Simulation summary

[SCAN] B6O (R-3m): formation enthalpy = -0.8 eV per atom
[HSEsol] Ba2HgS5 (Pnma): cell length a = 12.071 Å, cell parameter along the b axis = 8.597 Å, c-axis lattice parameter = 8.311 Å [lab value: a = 12.19, b = 8.677, c = 8.371 Å (293 K, diffraction, on the paper's own axes)]
[HSE06 with spin-orbit coupling] perovskite RhLaO₃, structure from r2SCAN relaxation: calculated band gap Eg = 2.1 eV [lab value: band gap 1.6 eV (perovskite, approximate value)]
[r2SCAN0] Ca₄LaO₁₀B₃ (Cm): calculated band gap Eg = 7.1 eV
[DFT-r2SCAN] HgPt (P4/mmm): cell length a = 2.999 Å, c-axis lattice parameter = 3.917 Å [lab value: a = 2.971, c = 3.825 Å (diffraction)]
[DFT-r2SCAN] Heusler SnMnCo₂: formation enthalpy = -0.1 eV per atom [lab value: formation enthalpy -62.5 kJ/mol (give or take 0.029, at 298 K, by direct synthesis calorimetry)]
[r2SCAN+D3] Cr7C3 (Pnma) (remark: in its own antiferromagnetic order): magnetization M = 0.0 μ_B/atom
[rVV10] PbFeO₄B (Pnma): cell length a = 6.574 Å, cell parameter along the b axis = 5.983 Å, c-axis lattice parameter = 8.878 Å [lab value: a = 6.984, b = 5.974, c = 8.345 Å (diffraction, on the paper's own axes)]
[optB88-vdW] cubic CdF₂: formation enthalpy = -2.4 eV per atom [lab value: formation enthalpy -164.9 kcal/mol (298 K)]
[PBE+U] Be3Mn4Si3O12S (P-43n): formation enthalpy = -2.7 eV per atom
[DFT-r2SCAN] Mo₅Ge₃ (P6₃/mcm): formation enthalpy = 0.0 eV per atom
[DFT-r2SCAN] B2 AlCo (Pm3̄m): aggregate shear modulus = 139 GPa, isotropic Young's modulus = 330 GPa, aggregate Poisson's ratio = 0.191, elastic constant C11 = 326 GPa, elastic constant C33 = 326 GPa, elastic constant C44 = 161 GPa [lab value: Young's modulus 300 GPa]
[DFT-PBE] CdCs₂Ge₃S₈ (P2₁2₁2₁): cell length a = 7.579 Å, cell parameter along the b axis = 13.681 Å, c-axis lattice parameter = 17.357 Å [lab value: a = 7.419, b = 12.51, c = 17.084 Å (293 K, diffraction, on the paper's own axes)]
[DFT-r2SCAN] Nb₂Rb₃AsSe₁₁ (Cc): energy of cohesion = 3.57 eV per atom
[BLYP] BaMn2As2 (I4/mmm): V/N = 24 Å³ per atom
[r2SCANh] gamma'-MoC (P63/mmc): aggregate shear modulus = 146 GPa, isotropic Young's modulus = 387 GPa, aggregate Poisson's ratio = 0.323, elastic constant C11 = 574 GPa, elastic constant C12 = 168 GPa, elastic constant C13 = 320 GPa [lab value: MoC (hexagonal): Poisson's ratio 0.204]